Task: estimate the SevenNet-l3i5 (machine-learned potential) result for ordered Hf$_{0.5}$Ti$_{0.5}$MoSi$_4$ [Pm].
Answer: shear modulus (Hill average) 48.73 GPa, Young's modulus (Hill average) 134.1 GPa, Poisson's ratio (Hill average) 0.376, longitudinal speed of sound in a polycrystal 6.346 km/s, transverse speed of sound in a polycrystal 2.827 km/s and elastic Debye temperature 388.6 K

Task: estimate the SevenNet-l3i5 (machine-learned potential) result for CoPt$_3$Cu$_3$ [Imm2].
Answer: shear modulus (Hill average) 36.88 GPa, Young's modulus (Hill average) 104.4 GPa, Poisson's ratio (Hill average) 0.415, longitudinal speed of sound in a polycrystal 4.163 km/s, transverse speed of sound in a polycrystal 1.585 km/s and elastic Debye temperature 224.8 K

Task: estimate the PET-MAD-S 1.6 (machine-learned potential) result for HfTaC$_2$ [Pm].
Answer: shear modulus (Hill average) 154.7 GPa, Young's modulus (Hill average) 381.2 GPa, Poisson's ratio (Hill average) 0.232, longitudinal speed of sound in a polycrystal 5.714 km/s, transverse speed of sound in a polycrystal 3.375 km/s and elastic Debye temperature 490.1 K
Experiment gives HfTaC2 (alloy, Fm-3m) a Young's modulus of 559.3 GPa.

Task: estimate the MACE-MPA-0 (machine-learned potential) result for CoPdCu [P3m1].
Answer: shear modulus (Hill average) 64.71 GPa, Young's modulus (Hill average) 171.2 GPa, elastic constant C11 265.1 GPa, elastic constant C12 121.7 GPa, elastic constant C13 92.93 GPa and elastic constant C33 303.8 GPa

Task: estimate the PET-OMat-S (machine-learned potential) result for RuCo$_3$GeSi$_3$ [R3].
Answer: shear modulus (Hill average) 94.02 GPa, Young's modulus (Hill average) 243.2 GPa, elastic constant C11 315.6 GPa, elastic constant C12 129.4 GPa, elastic constant C13 132.5 GPa and elastic constant C33 344.7 GPa

Q: What does MACE-MPA-0 (machine-learned potential) give for TiTaRu2 [P4/mmm]?
A: The shear modulus (Hill average) is 58.89 GPa, the Young's modulus (Hill average) is 162.5 GPa, the elastic constant C11 is 325.0 GPa, the elastic constant C12 is 159.5 GPa, the elastic constant C13 is 203.0 GPa and the elastic constant C33 is 249.4 GPa.

Q: What does PET-MAD-S 1.6 (machine-learned potential) give for Al4PAs2Sb [Pm]?
A: The shear modulus (Hill average) is 37.88 GPa, the Young's modulus (Hill average) is 95.09 GPa, the Poisson's ratio (Hill average) is 0.255, the Vickers hardness (empirical estimate) is 5.721 GPa, the longitudinal speed of sound in a polycrystal is 5.673 km/s and the transverse speed of sound in a polycrystal is 3.253 km/s.

Q: What does EAM (force field) give for NiCoAl [F-43m]?
A: The shear modulus (Hill average) is 11.40 GPa, the Young's modulus (Hill average) is 33.13 GPa, the Poisson's ratio (Hill average) is 0.453, the longitudinal speed of sound in a polycrystal is 5.044 km/s, the transverse speed of sound in a polycrystal is 1.474 km/s and the elastic Debye temperature is 201.7 K.

Q: What does EAM (force field) give for Co$_2$NiPt$_3$ [P-3m1]?
A: The shear modulus (Hill average) is 40.24 GPa, the Young's modulus (Hill average) is 113.9 GPa, the elastic constant C11 is 323.3 GPa, the elastic constant C12 is 190.4 GPa, the elastic constant C13 is 161.2 GPa and the elastic constant C33 is 354.6 GPa.

Q: What does PET-MAD-S 1.6 (machine-learned potential) give for ordered Al$_{0.5}$InGa$_{0.5}$AsBi [Pmm2]?
A: The shear modulus (Hill average) is 24.10 GPa, the Young's modulus (Hill average) is 61.72 GPa, the Poisson's ratio (Hill average) is 0.280, the longitudinal speed of sound in a polycrystal is 3.577 km/s, the transverse speed of sound in a polycrystal is 1.976 km/s and the elastic Debye temperature is 210.8 K.

Task: estimate the PET-OMat-S (machine-learned potential) result for ordered Sn$_{0.5}$Ge$_{0.5}$ [F-43m].
Answer: shear modulus (Hill average) 27.14 GPa, Young's modulus (Hill average) 67.30 GPa, elastic constant C11 67.57 GPa, elastic constant C12 30.91 GPa and elastic constant C44 35.31 GPa

Q: What does MACE-MPA-0 (machine-learned potential) give for ordered Cd$_{0.5}$Zn$_{0.5}$GeO$_3$ [R3]?
A: The shear modulus (Hill average) is 42.85 GPa, the Young's modulus (Hill average) is 112.0 GPa, the elastic constant C11 is 277.8 GPa, the elastic constant C12 is 116.1 GPa, the elastic constant C13 is 28.83 GPa and the elastic constant C33 is 106.2 GPa.

Q: What does PET-OMAD-S (machine-learned potential) give for LaPtZnGa [R3m]?
A: The shear modulus (Hill average) is 20.39 GPa, the Young's modulus (Hill average) is 56.78 GPa, the elastic constant C11 is 133.1 GPa, the elastic constant C12 is 104.1 GPa, the elastic constant C13 is 62.51 GPa and the elastic constant C33 is 98.60 GPa.

Task: estimate the PET-OMat-S (machine-learned potential) result for Ti$_2$CoAl [P4/mmm].
Answer: shear modulus (Hill average) 39.81 GPa, Young's modulus (Hill average) 108.0 GPa, elastic constant C11 178.5 GPa, elastic constant C12 73.45 GPa, elastic constant C13 118.5 GPa and elastic constant C33 154.1 GPa

Q: What does PET-OMAD-S (machine-learned potential) give for face-centered cubic platinum?
A: The shear modulus (Hill average) is 39.66 GPa, the Young's modulus (Hill average) is 113.3 GPa, the elastic constant C11 is 296.8 GPa, the elastic constant C12 is 246.9 GPa, the elastic constant C44 is 54.07 GPa and the Poisson's ratio (Hill average) is 0.428.
In experiments on it, the shear modulus is 61 GPa (fcc), the Young's modulus is 165 GPa (fcc, 298 K, annealed), the C11 is 346.7 GPa (single crystal, 300 K), the C12 is 250.7 GPa (cubic, single crystal), the C44 is 76.5 GPa (single crystal, 300 K) and the Poisson's ratio is 0.39 (298 K, annealed).

Q: What does MACE-MPA-0 (machine-learned potential) give for Sr$_2$TiFeO$_6$ [Fm-3m] (on the lattice of Sr2RuFeO6)?
A: The shear modulus (Hill average) is 65.27 GPa, the Young's modulus (Hill average) is 168.1 GPa, the elastic constant C11 is 200.7 GPa, the elastic constant C12 is 97.61 GPa, the elastic constant C44 is 76.41 GPa and the Poisson's ratio (Hill average) is 0.288.

Q: What does SevenNet-0 (machine-learned potential) give for InNaO [P4/mmm]?
A: The shear modulus (Hill average) is 25.89 GPa, the Young's modulus (Hill average) is 64.71 GPa, the elastic constant C11 is 59.67 GPa, the elastic constant C12 is 26.86 GPa, the elastic constant C13 is 16.65 GPa and the elastic constant C33 is 180.1 GPa.

Task: estimate the PET-MAD-S 1.6 (machine-learned potential) result for CdHgZn2Te4 [Cm].
Answer: shear modulus (Hill average) 16.17 GPa and Young's modulus (Hill average) 43.04 GPa

Q: What does PET-MAD-S 1.6 (machine-learned potential) give for InGaSb2 [R-3m]?
A: The shear modulus (Hill average) is 22.90 GPa, the Young's modulus (Hill average) is 60.11 GPa, the elastic constant C11 is 81.63 GPa, the elastic constant C12 is 32.24 GPa, the elastic constant C13 is 45.90 GPa and the elastic constant C33 is 68.98 GPa.

Task: estimate the PET-MAD-S 1.6 (machine-learned potential) result for HfZr$_3$CN$_3$ [R3m].
Answer: shear modulus (Hill average) 142.6 GPa, Young's modulus (Hill average) 347.4 GPa, elastic constant C11 390.3 GPa, elastic constant C12 104.3 GPa, elastic constant C13 126.3 GPa and elastic constant C33 352.7 GPa

Task: estimate the PET-OMat-S (machine-learned potential) result for Co$_7$Cu$_3$ [P3m1].
Answer: shear modulus (Hill average) 74.57 GPa, Young's modulus (Hill average) 195.3 GPa, elastic constant C11 293.7 GPa, elastic constant C12 139.4 GPa, elastic constant C13 90.23 GPa and elastic constant C33 310.3 GPa

Q: What does PBEsol give for CsKMgS$_2$ [P-4m2]?
A: The shear modulus (Hill average) is 8.51 GPa, the Young's modulus (Hill average) is 23.30 GPa, the elastic constant C11 is 36.65 GPa, the elastic constant C12 is 32.63 GPa and the elastic constant C13 is 18.96 GPa.

Q: What does GFN1-xTB (tight binding) give for ordered Ga$_{0.6}$Al$_{0.4}$As$_{0.8}$Sb$_{0.2}$ [R3m]?
A: The shear modulus (Hill average) is 23.63 GPa and the Young's modulus (Hill average) is 62.68 GPa.

Task: estimate the SevenNet-l3i5 (machine-learned potential) result for RuIrCuPt [P4mm].
Answer: shear modulus (Hill average) 67.85 GPa, Young's modulus (Hill average) 181.9 GPa, elastic constant C11 384.7 GPa, elastic constant C12 130.0 GPa, elastic constant C13 152.8 GPa and elastic constant C33 183.9 GPa